crystal, space group, system, theory, remark, result, measured
AlB4N5, I-4m2, -0.75% biaxial strain in the (001) plane, r²SCAN, -, lowest optical-branch frequency at the BZ center (negative for an imaginary mode) 254.7 cm^-1; ⟨ε∞⟩ 4.529; zero-frequency electronic refractive index (directional average) 2.128; linear birefringence (e-ray index minus o-ray index) 0.015, -
Cs2ZnCl3F2, Amm2, -, r²SCAN+SOC, -, volume 27.1 A^3/atom, -
HfZr4TiN6, P4mm, -, GGA-PBEsol, -, density of states within about 0.4 eV of the Fermi energy 0.349 states/eV per atom; polycrystalline shear modulus in the Voigt-Reuss-Hill approximation 166.9 GPa; Young's modulus E in the Hill approximation 415.6 GPa; elastic stiffness constant C11 487.2 GPa; elastic stiffness constant C12 231.7 GPa; elastic stiffness constant C13 106.7 GPa, -
cubic LiAlC, F-43m, -, MS2, -, computed energy band gap 1.03 eV, -
cubic Ba2SrSeO6, Fm-3m, -, LDA, -, volume 14.1 A^3/atom, -
NaCl-type InAs, -, "biaxial ε∥ = +1%, (001) plane", vdW-DF3-opt2, -, "density of states within about 0.2 eV of the Fermi energy 0.606 states/eV per atom; average electron speed at the Fermi level 8.176 10⁵ m/s; strain energy 1.980 meV atom⁻¹; average in-plane normal stress (+ tensile, − compressive) 1.433 GPa", -
tetragonal CdHgZn2Se4, I-4, -, MACE-MPA-0+D3(BJ) (machine-learned potential), -, volume 25.8 A^3/atom, -
beta-TeO3, -, "biaxial ε∥ = +2.4%, (0001) plane", r²SCAN, -, volume 11.9 A^3/atom, unstrained TeO3 (R-3c): volume 11.27 Å³/atom (diffraction)
orthorhombic MnRh, Pmma, -, GGA-PBEsol, -, density of states within about 0.4 eV of the Fermi energy 1.027 states/eV per atom; highest Γ-point phonon frequency of the simulation cell 266.6 cm^-1; largest atomic spin magnetic moment 2.249 Bohr magnetons, "MnRh (tetragonal CuAu (L1_0) type, P4/mmm): ordered moment 2.3 μB (for Mn, 77 K, neutron diffraction)"
monoclinic ScWN3, P2_1/m, lattice fixed to that of YWN3, WC, -, computed energy band gap 1.29 eV, -
hexagonal CoAl2, P-62m, -, r²SCAN, -, cell parameter a 6.861 Å; c-axis length 2.815 Å; density ρ 4.902 g/cm3; mean nearest-neighbour (NN) spacing 2.469 Å, -
monoclinic CuAlSeS, Cc, -, Hartree-Fock, -, aggregate shear-wave velocity VS 2.798 km/s; Debye temperature derived from elastic moduli 326.2 K, -
monoclinic La4Ge2Br3Cl, Cm, -, r²SCAN+D3(BJ), -, hole effective mass mh* harmonically averaged over directions 0.956 m0, -
SnSe, I4/m, -, r²SCAN, -, highest Γ-point phonon frequency of the simulation cell 204.5 cm^-1, -
monoclinic Cu3AsTe2Se2, C2, uniaxial [001] strain of +3%, HSEsol+SOC, -, volume 23.3 A^3/atom, -
monoclinic SbNTe, P2_1/c, "biaxial ε∥ = +3%, (001) plane", rVV10, -, volume 35.9 A^3/atom, -
orthorhombic MgHg2Te3, Imm2, at 4 GPa, evGW0@r²SCAN, -, computed min. direct gap 1.444 eV, -
rhombohedral Pt3In2Te2, R-3m, -, r²SCAN, -, volume 21.5 A^3/atom, -
tetragonal MgCdPb2P4, I-4, -, r²SCAN, -, volume 26.8 A^3/atom, -
trigonal AuSnAs, P3m1, -, HSE, without LO-TO splitting, maximum zone-center phonon frequency (no LO-TO splitting) 121 cm^-1, -
hexagonal Fe3GaSi2, P6/mmm, "biaxial ε∥ = +1.6%, (0001) plane", HSE03, -, magnetic moment per atom 0.00 μB/atom, -
monoclinic CaCoS2O8, C2/m, -, GGA-PBEsol, without LO-TO splitting, maximum zone-center phonon frequency (no LO-TO splitting) 1195 cm^-1, -
Mg2PSb3, Cmc21, -, r²SCAN, doubtful, ⟨ε∞⟩ 13.81; zero-frequency electronic refractive index (directional average) 3.716, -
orthorhombic TaOsFeZn, Imm2, -, HSE, -, computed energy band gap 0.00 eV, -
trigonal Cd3HgSTe3, P3m1, -, r²SCAN+D4+SOC, -, volume 32.2 A^3/atom, -
Y2C electride, R-3m, -, GGA-PBEsol, -, density of states within about 0.2 eV of the Fermi energy 0.931 states/eV per atom; average electron speed at the Fermi level 2.296 10⁵ m/s; polycrystalline shear modulus in the Voigt-Reuss-Hill approximation 27.35 GPa; Young's modulus E in the Hill approximation 71.60 GPa; elastic stiffness constant C11 143.3 GPa; elastic stiffness constant C12 51.09 GPa, -
hexagonal WH, P6_3/mmc, -, r²SCAN, -, density of states within about 0.2 eV of the Fermi energy 0.318 states/eV per atom; average electron speed at the Fermi level 5.033 10⁵ m/s, -
Hf2Si2SeS, P4mm, on the lattice of Hf2Ge2SeS, N12, -, lowest optical-branch frequency at the BZ center (negative for an imaginary mode) 91.10 cm^-1, -
monoclinic Zn3Sn3SbP5, Cm, -, HSE, doubtful: it includes the strain energy of another functional's geometry, "energy of mixing ΔE_mix (reference states: ZnSnP2 and ZnSnSb2, both in space group R3m) 38.60 meV atom⁻¹", -
tetragonal Cu2CaGeS4, I-42m, -, PET-OMAD-S (machine-learned potential), -, lowest optical-branch frequency at the BZ center (negative for an imaginary mode) 70.43 cm^-1, -
cubic Cu6MgAl, Fm-3m, lattice fixed to that of Pt6MgAl, GGA-PBEsol, -, lowest optical-branch frequency at the BZ center (negative for an imaginary mode) 59.41 cm^-1, -
chalcopyrite MgSiAs2, -, "+1.6% (100) biaxial strain, out-of-plane dimension fixed", DD-r²SCANH, -, computed min. direct gap 2.029 eV, unstrained MgSiAs2 (I-42d): optical gap 1.83 eV (at an unstated temperature)